tetragonal RuMnLaSi₂ [I-4m2, tetragonal], +1.5% [100] uniaxial strain by SevenNet-l3i5 (machine-learned potential) → E_strain 1.349 meV/atom, longitudinal stress in uniaxial tension (+) or compression (−) 1.647 GPa
LuNi2B2C [I4/mmm], +3.6% biaxial strain in the (110) plane by PBE+SOC → calculated energy gap 0.0 eV; vs experiment: unstrained LuNi2B2C (I4/mmm): band gap = 0 eV (a metal, no gap)
rhombohedral CdMgGeSiO₆ [R3, rhombohedral], biaxially strained by +3% in the (0001) plane, cell otherwise fixed by r2SCAN → mean NN distance 1.907 angstrom, shortest Mg–neighbor distance in the first coordination shell 2.091 angstrom, maximum first-shell Mg–neighbour separation r_max 2.272 angstrom
monoclinic ordered InSe₀.₂₅S₀.₇₅ [Pm, monoclinic] by PET-OMat-S (machine-learned potential) (remark: doubtful: it relaxed to a cell whose proportions differ from the given one's by over 8%) → lowest optical-branch frequency at the BZ center (negative for an imaginary mode) 39.80 1/cm
hexagonal ReWTe₄ [P-6m2, hexagonal] by rev-vdW-DF2 → formation enthalpy 0.1 eV atom⁻¹
BaSrZr2O6 [Fm-3m] by rSCAN (remark: doubtful) → hole effective mass (harmonic mean over directions) 1.242 m0
orthorhombic SiC₃ [Imm2, orthorhombic], +2% [100] uniaxial strain by PET-OMat-S (machine-learned potential) → average volume per atom 8 Å3/atom
orthorhombic TiZrCa₂O₆ [Amm2, orthorhombic] by PBE (remark: doubtful) → conduction-band effective mass 1.12 m0
monoclinic ordered Ta₀.₅Nb₀.₅P [Pc, monoclinic], -2% equibiaxial strain in (001) by PBEsol → E_strain 16.37 meV/atom, average in-plane stress (tensile positive) -8.690 GPa
Hg6PAs [P-6m2], on the lattice of Hg6PSb by LDA → near-Fermi-level density of states (DOS, window half-width ≈ 0.2 eV) 0.493 states/eV per atom
TiW2NbC4 [Pmm2] by MACE-MPA-0 (machine-learned potential) → lowest optical-branch frequency at the BZ center (negative for an imaginary mode) 134.0 1/cm
IrAgCd4Al2 [R3m] by PBE → near-Fermi-level density of states (DOS, window half-width ≈ 0.2 eV) 0.373 states/eV per atom
orthorhombic V₃HfO₈ [Cmmm, orthorhombic] by PBE → mass per unit volume 5.971 g cm⁻³, mean NN distance 1.944 angstrom, a-axis lattice constant 6.526 angstrom, b-axis lattice constant 6.601 angstrom, c 5.932 angstrom, avg. NN distance at the V site (6 neighbors) 1.943 angstrom
rhombohedral FeNi₃ [R-3m, rhombohedral], under 3 GPa by SevenNet-0 (machine-learned potential) → average volume per atom 11 Å3/atom; vs experiment: FeNi3 (Pm-3m) at ambient pressure: volume = 11.14 Å³/atom (diffraction)
trigonal Nb₂VCN₂ [P-3m1, trigonal] by PBE → formation enthalpy -0.9 eV atom⁻¹
orthorhombic BaCl₂ [Pnma, orthorhombic], +1.5% equibiaxial strain in (100) by PBEsol → lowest optical-branch frequency at the BZ center (negative for an imaginary mode) 28.47 1/cm, mean high-frequency relative permittivity 3.346, long-wavelength index of refraction (isotropic average) 1.829; vs experiment: unstrained BaCl2 (α, Pnma): refractive index = 1.73 (at 589 nm)
cubic K2PtBr6 [Fm-3m] by r2SCAN → a-axis lattice constant 10.37 angstrom, mass per unit volume 4.485 g cm⁻³, mean NN distance 2.747 angstrom, shortest Pt–neighbor distance in the first coordination shell 2.483 angstrom, maximum first-shell Pt–neighbour separation r_max 2.483 angstrom; vs experiment: a = 10.38 Å (K2PtCl6 type (J1_1)), density = 4.66 g/cm³
half-Heusler MnNiSb [F-43m, cubic], under 5 GPa by r2SCAN → near-Fermi-level density of states (DOS, window half-width ≈ 0.2 eV) 0.226 states/eV per atom, mean magnitude of the group velocity on the Fermi surface 8.914 10⁵ m/s, spin polarization around the Fermi energy 82.76 %, max. atomic spin moment m_s 3.829 Bohr magnetons; vs experiment: MnNiSb (half-Heusler, F-43m) at ambient pressure: ordered moment = 3.85 μB (for Mn, spin moment only, XMCD sum rules)
orthorhombic Nb₃HfSe₈ [Cmmm, orthorhombic] by LAK → near-Fermi-level density of states (DOS, window half-width ≈ 0.4 eV) 0.519 states/eV per atom
PbSn4S5 [I4/mmm] by HSE06 → calculated energy gap 0.2 eV
ferroelectric LiTaO3 [R3c], -1.5% biaxial strain in the (0001) plane by LDA → calculated minimum vertical band gap 3.747 eV; vs experiment: unstrained LiTaO3 (R3c): smallest direct gap = 4.9 eV (298 K)
triclinic TiGeSi₂N₄O₂ [P1, triclinic] by PBE (remark: doubtful) → conduction-band effective mass 1.49 m0
YTaO4 [P-4m2] by GW (G₀W₀@PBE) → calculated minimum vertical band gap 4.019 eV; vs experiment: YTaO4 (C2/c): band gap = 5.0 eV (transmittance)
orthorhombic WP by rSCAN → near-Fermi-level density of states (DOS, window half-width ≈ 0.2 eV) 0.395 states/eV per atom